Simulation summary

formula; space group; case; method; average volume per atom [Å3/atom]; experiment
Mg2TiSiO6; Cm; -; DFT-PBE; 10; -
MgCdHF3; Cmcm; -; DFT-PBEsol; 12; -
CoCu; P-6m2; +2% uniaxial strain along [11-20]; RPBE; 12; -
zinc-blende MgSe; -; -; DFT-PBE; 27; -
orthorhombic Y2FeCo3B4; C222, No. 21; +1.2% uniaxial strain along [001]; vdW-DF; 12; -
rhombohedral Na2Cl3; R-3c, No. 167; -; DFT (LDA); 22; -
rhombohedral Sc2InGaSe6; R3, No. 146; +1% biaxial strain in the (0001) plane; DFT-r2SCAN; 24; -
tetragonal PbZn4S5; I-4m2, No. 119; -; DFT (LDA); 21; -
orthorhombic Zn4Se2TeS; Pmm2, No. 25; -; DFT-PBEsol; 23; -
TiN; -; +0.8% biaxial strain in the (111) plane; DFT-PBE; 10; unstrained TiN (Fm-3m): volume = 9.49 Å³/atom (diffraction)
orthorhombic FeB; Pnma, No. 62; +2.4% uniaxial strain along [010]; DFT-PBEsol; 8; unstrained FeB (Pnma): volume = 8.23 Å³/atom (300 K, diffraction)
monoclinic ZrMoPt4Si6; Pm, No. 6; +1.5% uniaxial strain along [001]; PET-OMat-S (machine-learned potential); 16; -
CaZn2Cu3; Cmmm; -; PW91; 16; -
rhombohedral IrAl3; R-3m, No. 166; -1.6% uniaxial strain along [1-100]; PET-OMAD-S (machine-learned potential); 15; -
monoclinic TaNb3C2N2; C2/m, No. 12; -; AM05; 11; -
monoclinic LiNbO3; C2/m, No. 12; -; MACE-MPA-0 (machine-learned potential); 13; LiNbO3 (R3c): volume = 10.61 Å³/atom (293 K, diffraction)